Calculated properties

formula & symmetry & system & method & remark & result & measured \\
\hline
Ba2MoZnN & P4/mmm & - & HISS & doubtful; without LO-TO splitting & highest Γ-point phonon frequency 465 cm⁻¹ & - \\
orthorhombic TiNbGaAl & Pmmm & ε$_{biax}$ = +1% in the (100) plane & hybrid DFT (HSE06) & doubtful: the k-mesh, or the interpolation on it, may be too coarse & electronic density of states near the Fermi level (within about 0.2 eV) 0.422 states/eV per atom & - \\
orthorhombic Cs$_{2}$Pt$_{3}$Se$_{4}$ & Fmmm & - & DFT (PBEsol) & - & mean atomic volume 28.7 Å³ per atom & - \\
In2Ga2AlP5 & R3m & - & DFT (PBEsol) & - & enthalpy of formation -0.33 eV atom⁻¹ & - \\
tetragonal Sr$_{4}$GeTe$_{5}$ & I4/mmm & with the lattice vectors of Sr$_{4}$SnTe$_{5}$ & DFT (r2SCAN) & - & average nearest-neighbor distance 3.250 Å; average distance from the Ge site to its 6 nearest neighbors 3.265 Å & - \\
monoclinic HfZr$_{3}$Ta$_{2}$Nb$_{2}$Ge$_{4}$ & C2 & - & hybrid DFT (HSE06) & - & mean atomic volume 18.4 Å³ per atom & - \\
orthorhombic Ti$_{3}$Co & Immm & - & hybrid DFT (HSE06) & without LO-TO splitting & highest Γ-point phonon frequency 306 cm⁻¹ & - \\
tetragonal GdCuOSe & P4/nmm & ε_[100] = +2.25%, uniaxial & hybrid DFT (HSE06) & - & computed band gap 2.16 eV & - \\
Ag4SiGeS6 & Cm & - & DFT (PBEsol) & - & electronic density of states near the Fermi level (within about 0.4 eV) 0.114 states/eV per atom & - \\
tetragonal CaCdMgSi$_{2}$ & I$\bar{4}$m2 & - & hybrid DFT (HSE06) & - & computed band gap 0.00 eV & - \\
rhombohedral AgZn$_{2}$Ga & R3m & - & N12 & - & mean atomic volume 15.8 Å³ per atom & - \\
tetragonal RuSe$_{2}$ & P4$_{2}$/mnm & - & HSE12s & - & mean atomic volume 19.7 Å³ per atom & RuSe2 (Pa-3): volume 17.42 Å³/atom (diffraction) \\
tetragonal TiIrCu$_{2}$ & P4/nmm & - & DFT (PBEsol) & - & lowest optical-branch frequency at the BZ center (negative for an imaginary mode) 66.03 cm⁻¹ & - \\
monoclinic La$_{2}$Rh$_{2}$Ag & P2/m & - & PET-MAD-S 1.6 (machine-learned potential) & - & K$_{0}$ 68 GPa & - \\
AuIn2 & Fm-3m & +1.6% uniaxial strain along [111] & DFT (PBEsol) & - & electronic density of states near the Fermi level (within about 0.2 eV) 0.347 states/eV per atom; mean magnitude of the group velocity on the Fermi surface 11.41 10⁵ m/s; uniaxial stress (+ tensile, − compressive) 0.741 GPa & - \\
orthorhombic Zr$_{2}$Fe$_{2}$Al & Immm & +3% strain along the [100] axis, no transverse cell relaxation & DFT (LDA) & - & electronic density of states near the Fermi level (within about 0.2 eV) 0.773 states/eV per atom & - \\
hexagonal NaAgLiSb & P6$_{3}$mc & ε$_{biax}$ = -0.5% in the (0001) plane & hybrid DFT (HSE06) & - & mean atomic volume 21.9 Å³ per atom & - \\
L12 Pt3In & Pm-3m & - & DFT (PBEsol) & - & lowest optical-branch frequency at the BZ center (negative for an imaginary mode) 103.2 cm⁻¹ & - \\
orthorhombic CaNiSe$_{2}$ & Cmcm & - & DFT (r2SCAN) & - & mean atomic volume 22.7 Å³ per atom & - \\
monoclinic Zn$_{2}$Ge$_{2}$PAs$_{3}$ & C2 & - & MACE-MPA-0 (machine-learned potential) & - & K$_{0}$ 67 GPa & - \\
rhombohedral GaAl$_{6}$As$_{7}$ & R3m & - & M06-2X & - & computed smallest valence-to-conduction band gap at the same k-point 4.745 eV & - \\
CsKBe2Br6 & Cm & -1.5% biaxial strain in the (100) plane & PBEsol+D3(BJ) & - & mean atomic volume 27.4 Å³ per atom & - \\
AuCuHgSiS4 & I-4 & - & OFR2 & doubtful: the gap is so narrow that the bands may be crossed or inverted & computed smallest valence-to-conduction band gap at the same k-point 0.127 eV & - \\
trigonal Ni$_{2}$Ga$_{2}$Sn & P$\bar{3}$m1 & ε$_{biax}$ = -4.5% in the (0001) plane & DFT (r2SCAN) & - & lattice constant a 4.056 Å; length of lattice vector c 5.075 Å; mass per unit volume 8.624 g/cc; average nearest-neighbor distance 2.408 Å; shortest Ni–neighbor distance in the first coordination shell 2.387 Å; maximum first-shell Ni–neighbour separation r$_{max}$ 2.886 Å & - \\
monoclinic Rb$_{4}$RuO$_{4}$ & C2/m & [100]–[010] shear strain: +1.12% & DFT (r2SCAN) & - & largest local magnetic moment (spin contribution) 1.129 Bohr magnetons; E$_{strain}$ 0.068 meV per atom; shear stress τ 0.092 GPa & - \\
rhombohedral Cd$_{5}$PbSSe$_{5}$ & R3 & - & PET-MAD-S 1.6 (machine-learned potential) & - & K$_{0}$ 41 GPa & - \\
rhombohedral AuGeP & R3m & - & hybrid DFT (HSE06) & - & computed smallest valence-to-conduction band gap at the same k-point 1.944 eV & - \\
orthorhombic Hg$_{4}$ZnSe$_{2}$Te$_{3}$ & Imm2 & [001]–[010] shear strain: +3% & DFT (r2SCAN) & - & E$_{strain}$ 1.858 meV per atom; shear stress τ 0.629 GPa & - \\
orthorhombic MgScNO & Pmma & - & hybrid DFT (HSE06) & - & mass per unit volume 3.339 g/cc; average nearest-neighbor distance 2.057 Å; lattice constant a 4.388 Å; b-axis lattice constant 3.721 Å; length of lattice vector c 6.048 Å; average distance from the Sc site to its 4 nearest neighbors 2.122 Å & - \\
triclinic Zr$_{3}$CuAu$_{2}$Ga$_{3}$Sn$_{3}$ & P$\bar{1}$ & -3% biaxial strain parallel to (010), zero out-of-plane strain & PET-MAD-S 1.6 (machine-learned potential) & - & lowest optical-branch frequency at the BZ center (negative for an imaginary mode) 46.48 cm⁻¹ & - \\
orthorhombic ordered CdS$_{0.5}$Te$_{0.5}$ & Pmn2$_{1}$ & at a pressure of 0.5 GPa & SCAN+rVV10 & - & computed band gap 0.68 eV & - \\
Mg3HgTe4 & P-43m & +3% uniaxial strain along [001], other dimensions held & AM05 & - & computed band gap 1.41 eV & - \\